- Co4GaGe3 in R3, no. 146, (11-20) biaxial strain, ε = +1%: LDA net moment 0.1 μB per atom
- antiperovskite Fe3GaC: GGA-PBEsol net moment 0.6 μB per atom
- CoNiCu2 in Pmm2, +2% uniaxial strain along [100], other dimensions held: GGA-PBE net moment 0.5 μB per atom
- NiPt in R-3m: AM05 net moment 0.5 μB per atom [expt.: Ni0.5Pt0.5 (alloy, Fm-3m): saturation moment per atom 0.22 μB (average moment per atom)]
- MnFe2CoPt2 in P2/m, no. 10: GGA-PBE (remark: doubtful) net moment 2.0 μB per atom
- Bi2MnFeO6 in R3, no. 146, (0001) biaxial strain, ε = -1.5%: LDA net moment 0.7 μB per atom
- Li2FeTe2 in P-4m2: GGA-PBEsol (remark: not the ground state) net moment 0.8 μB per atom
- MnFePdNi5 in P4/mmm, no. 123, (001) biaxial strain, ε = -0.75%: GGA-PBEsol net moment 1.2 μB per atom
- VMnAl2B2 in Amm2, no. 38, (001) biaxial strain, ε = +2%: r²SCAN net moment 0.2 μB per atom
- W2CoZn2O8 in C2/c: r²SCAN net moment 0.1 μB per atom
- CrFeBr4 in Cm: LDA net moment 1.3 μB per atom
- CoSnF6 in Fm-3m: r²SCAN net moment 0.4 μB per atom
- Ba2VIrO6 in Fm-3m, no. 225: PBE+U net moment 0.0 μB per atom
- CaTiCo10 in P6/mmm, no. 191, (0001) biaxial strain, ε = -3%: GGA-PBEsol (remark: doubtful) net moment 1.1 μB per atom
- FeZnSSe in Cm: GGA-PBE net moment 0.0 μB per atom
- Ru2FeSn in Fm-3m, no. 225: LDA net moment 1.0 μB per atom [expt.: saturation moment per atom 0.825 μB (Heusler, 77 K, in a field of 7 kOe)]
- SrNiMnAs2 in I-4m2, no. 119: optB88-vdW net moment 0.6 μB per atom
- La3TiAl2O9 in Cmmm, no. 65, (001) biaxial strain, ε = +0.8%: r²SCAN net moment 0.1 μB per atom
- Sr2ZnReO6 in Fm-3m, no. 225: GGA-PBE net moment 0.1 μB per atom
- NdFeAuSi3 in P-6m2, no. 187: r²SCAN net moment 0.8 μB per atom
- Mo6Co7 mu phase, (0001) biaxial strain, ε = +0.8%: WC net moment 0.1 μB per atom
- CoRu in P63/mmc: LDA net moment 0.6 μB per atom
- Mg2Mn2B in Cmcm, no. 63: GGA-PBE net moment 0.8 μB per atom
- MgP2TiS6, 2D sheet: r²SCAN (remark: not the ground state) net moment 0.2 μB per atom
- Fe2PtPd3Ni2 in Amm2, on the lattice of Fe2CoPd3Ni2: GGA-PBEsol net moment 1.1 μB per atom
- Fe5Co6Pt2Ni in P4mm, no. 99: GGA-PBE net moment 1.8 μB per atom
- Pt2CoNi in I-4m2, no. 119, lattice parameters set to Fe2CoNi values: GGA-PBE net moment 0.6 μB per atom
- L10 MnPd in P4/mmm: WC net moment 0.0 μB per atom
- Sr2CdFeO4 in I4/mmm, no. 139, -2.4% biaxial (100) strain at constant perpendicular cell length: BLYP net moment 0.3 μB per atom
- NiAgPt2 in R-3m, no. 166: WC net moment 0.3 μB per atom
- CoMn in Pm-3m, no. 221: WC net moment 2.0 μB per atom
- PdFePtNi9 in P4mm, no. 99: GGA-PBEsol net moment 0.8 μB per atom